Simulation summary

With PET-OMat-S (machine-learned potential), we obtain for Ti3RuCoCu (I4/mmm) (-0.75% biaxial strain in the (001) plane) an E(ε) − E(0) of 0.996 meV/atom and an average in-plane stress (tensile positive) of -1.477 GPa. With r²SCAN, we obtain for Al6 Cu2 Mo1 Nb3 (P3m1) ([11-20], [0001] shear strain component = +1.5%) a mean distance to the closest neighbouring atom of 2.585 angstrom, a smallest first-neighbour distance of molybdenum of 2.817 angstrom and a distance from Mo to its farthest first-shell neighbor of 3.153 angstrom. With DFT-LDA, we obtain for CHI3 (P63) (at 3 gigapascals) an average electron effective mass of 0.53 mₑ. Calculations on Cu2 Ge1 P2 (I-42d) with GGA-PBEsol yield an E_form of -0.01 eV atom⁻¹. With SevenNet-l3i5 (machine-learned potential), we obtain for Co1 Mn2 Pd3 (Cmmm) an atomic volume of 14.5 A^3/atom. Calculations on In2Al2STe3 (P3m1) with HSE06+D3 yield an atomic volume of 31.6 A^3/atom. With r²SCAN, we obtain for As1 Au1 Sr1 (P-6m2) ((0001)-plane biaxial strain: -2.4%) a unit-cell parameter a of 4.345 angstrom, a unit-cell edge length c of 4.436 angstrom, a crystallographic density D_x of 8.230 g cm⁻³, a mean distance to the closest neighbouring atom of 2.789 angstrom, a smallest first-neighbour distance of gold of 2.509 angstrom and a distance from Au to its farthest first-shell neighbor of 2.509 angstrom. With PET-MAD-S 1.6 (machine-learned potential), we obtain for Ge1 Si1 (P-6m2) ((10-10)-plane biaxial strain: +0.75%) a minimum optical phonon frequency ω_min at the Γ point (imaginary modes negative) of 65.75 cm^-1. With PBEsol+DMFT, we obtain for Fe5 Ge1 V4 (P4/mmm) a largest persistent d-electron local moment in the paramagnet of 0.794 Bohr magnetons, a largest instantaneous d-electron local moment of 1.877 Bohr magnetons and a quasiparticle mass renormalisation of 1.850. With MACE-MPA-0 (machine-learned potential), we obtain for Cr3 Ge2 Mo3 (R32) an atomic volume of 13.9 A^3/atom. With HSE, we obtain for VGe2 (I4/mmm) an electronic DOS in a window of about ±0.2 eV centered on the Fermi energy of 0.319 states/eV per atom, a Fermi velocity averaged over the Fermi surface of 6.597 10⁵ m/s, a Voigt–Reuss–Hill shear modulus of 119.7 GPa, a Young's modulus (Voigt–Reuss–Hill average) of 285.4 GPa, a C11 of 246.5 GPa and a C12 of 135.8 GPa. Calculations on Ag2 Ca1 S4 Si1 (Pmn21) ((001)-plane biaxial strain: +1.5%) with HSE yield a strong optical absorption onset E_onset at 10 μm⁻¹ of 4.112 eV, a reflectance at 589 nm of 16.13 %, a n at 589 nm of 2.342, an extinction coefficient at 589 nm of 0.000, a n at 193 nm of 2.257 and an extinction coefficient at 193 nm of 1.297. With r²SCAN, we obtain for InB3NP3 (Pm) (at 3 GPa) (remark: doubtful) a n at 589 nm of 2.966 and an extinction coefficient at 589 nm of 1.401. With r2SCAN+D4, we obtain for Br1 C1 N1 (R3m) a hole conductivity effective mass (directional harmonic mean) of 1.640 mₑ. With HISS, we obtain for Cr1 O10 Si4 Zn1 (P4/ncc) an atomic volume of 12.0 A^3/atom. Calculations on Rb2LaBiS4 (P2/m) (at 1 GPa) with HSE yield a unit-cell parameter a of 7.270 angstrom, a b-axis lattice constant of 4.204 angstrom, a unit-cell edge length c of 7.981 angstrom, a crystallographic density D_x of 4.624 g cm⁻³, a mean distance to the closest neighbouring atom of 2.968 angstrom and a smallest first-neighbour distance of bismuth of 2.839 angstrom. With PET-OMat-S (machine-learned potential), we obtain for Ag1 Cu2 La8 (C2/m) (ε_biax = -2.4% in the (010) plane, all other strains zero) an E(ε) − E(0) of 8.931 meV/atom and an average in-plane stress (tensile positive) of -2.011 GPa. Calculations on Hg3 Pb1 Se2 Sn4 Te6 (Pm) with GGA-PBEsol yield an electronic DOS in a window of about ±0.4 eV centered on the Fermi energy of 0.328 states/eV per atom. Calculations on Cd1 Pd3 (Pm-3m) (same cell size and shape as Pd3In) with WC yield an electronic DOS in a window of about ±0.2 eV centered on the Fermi energy of 0.963 states/eV per atom. With GGA-PBEsol, we obtain for Co1 Sn1 (P21/c) an E_form of 0.03 eV atom⁻¹. In experiments on Co1 Sn1 (P6/mmm), the formation enthalpy is -7 kcal/mol (298 K). Calculations on As2 Au1 Cu1 O2 Se2 (P-4m2) with HSE yield a theoretical bandgap of 0.00 eV. Calculations on Fe3 Te4 (C2/m) with GGA-PBEsol (remark: not the ground state) yield a theoretical bandgap of 0.00 eV. With r2SCAN+SOC, we obtain for Ag1 Mg3 Nb6 (Amm2) a theoretical bandgap of 0.00 eV. Calculations on W (Im-3m) (-0.75% uniaxial strain along [111]) with PET-OMat-S (machine-learned potential) yield an atomic volume of 16.1 A^3/atom. When unstrained W (Im-3m) is measured, the volume is 15.85 Å³/atom (diffraction). With PET-OMat-S+D3(BJ) (machine-learned potential), we obtain for C2H18CdN2O12S2 (P-1) ((001)-plane biaxial strain: +0.8%) an atomic volume of 9.1 A^3/atom. In experiments on unstrained C2H18CdN2O12S2 (P-1), the volume is 9.09 Å³/atom (293 K, diffraction). Calculations on MgPb4S5 (R-3m) (-1.5% uniaxial strain along [11-20]) with GGA-PBEsol yield an atomic volume of 23.9 A^3/atom. With EAM (force field), we obtain for Co1 Cu3 (Pmmn) (remark: not the ground state) an atomic volume of 11.8 A^3/atom. Calculations on Ga5 Sn1 Sr5 (P-6m2) with PET-MAD-S 1.6 (machine-learned potential) yield an atomic volume of 27.7 A^3/atom. With GFN1-xTB (tight binding), we obtain for Pb4 Se2 Sn1 Te3 (Imm2) ((010)-plane biaxial strain: +1.5%) an atomic volume of 28.4 A^3/atom. With PET-OMat-S (machine-learned potential), we obtain for Al1 N5 Sc4 (R-3m) a minimum optical phonon frequency ω_min at the Γ point (imaginary modes negative) of 119.5 cm^-1. With r²SCAN, we obtain for Si3GeC6 (Cm) (-1.2% uniaxial strain along [100]) a strong optical absorption onset E_onset at 10 μm⁻¹ of 3.790 eV, a reflectance at 589 nm of 23.38 %, a n at 589 nm of 2.872, an extinction coefficient at 589 nm of 0.028, a n at 193 nm of 3.669 and an extinction coefficient at 193 nm of 1.519. With PET-OMat-S (machine-learned potential), we obtain for Co1 Ni2 Pt1 Si5 (Imm2) ((001)-plane biaxial strain: +4.5%) an E(ε) − E(0) of 18.71 meV/atom and an average in-plane stress (tensile positive) of 5.039 GPa.